Computed values

When Al2B2N3As (P3m1) is calculated with rev-vdW-DF2, the calculated band gap is 0.00 eV.
We ran LDA on IrO2 (P42/mnm) and found that its density of states within about 0.2 eV of the Fermi level is 0.449 states/eV per atom.
When Al3NPAs (P3m1) (-2.4% [0001] uniaxial strain) is calculated with PET-OMat-S+D3(BJ) (machine-learned potential), the energy relative to the unstrained cell is 5.137 meV/atom and the uniaxial stress, positive in tension is -3.898 GPa.
When HfNbAlC (P-3m1) is calculated with PET-MAD-S 1.6 (machine-learned potential) (remark: without LO-TO splitting), the highest zone-center phonon is 622 cm⁻¹.
When TaPO5 (C2/c) (-2.4% biaxial strain in the (100) plane) is calculated with r2SCAN, the lattice constant a is 7.464 Å, the lattice constant b is 7.201 Å, the lattice constant c is 7.245 Å, the density is 5.713 g/cm³, the mean distance to the nearest neighbour is 1.632 Å and the shortest distance from P to its first shell of neighbours is 1.517 Å.
We ran SevenNet-0 (machine-learned potential) on Sc2BiAlO6 (R3) and found that its elastic constant C44 is 61.89 GPa.
We ran PBE on CdZnGa4O8 (C2/m) (-0.5% biaxial strain in the (001) plane) and found that its longest distance from Zn to its first shell of neighbours is 2.188 Å and its strain normal to the (001) plane is 0.395 %.
We ran PBE+U on Mn2CrGaO5 (P63/mmc) and found that its volume is 12.3 Å³ per atom.
We ran LDA on HfZr2NbO8 (P-4m2) ((001) biaxial strain, ε = +1.5%) and found that its calculated band gap is 0.00 eV.
When MgZn3S4 (P3m1) ((0001) biaxial strain, ε = +1%) is calculated with PBEsol, the calculated smallest direct gap is 2.223 eV. As measured, Zn0.75Mg0.25S (alloy, P63mc) has a band gap of 3.95 eV (film, 300 K, optical transmission).
We ran PBEsol on Ti5NiBSi2 (Amm2) ((001) biaxial strain, ε = +1%) and found that its longest distance from B to its first shell of neighbours is 2.491 Å and its strain normal to the (001) plane is -0.806 %.
When Al2PAs (R3m) ((0001) biaxial strain, ε = -0.5%) is calculated with r2SCAN, the energy relative to the unstrained cell is 0.665 meV/atom and the mean in-plane stress, positive in tension is -0.938 GPa.
When GaAlAs2 (P-4m2) is calculated with GFN1-xTB (tight binding), the volume is 22.8 Å³ per atom.
When tetragonal perovskite BTO (-0.5% [100] uniaxial strain) is calculated with GLLB-SC, the calculated smallest direct gap is 4.086 eV. In the lab, unstrained BaTiO3 (P4mm) shows a smallest direct gap of 3.05 eV (298 K, optical absorption).
We ran PBEsol on SiSnO4 (Cmmm) and found that its calculated band gap is 2.14 eV.
When BaIn2Al2 (Imm2) ((001) biaxial strain, ε = +3.6%) is calculated with PBEsol, the volume is 26.8 Å³ per atom.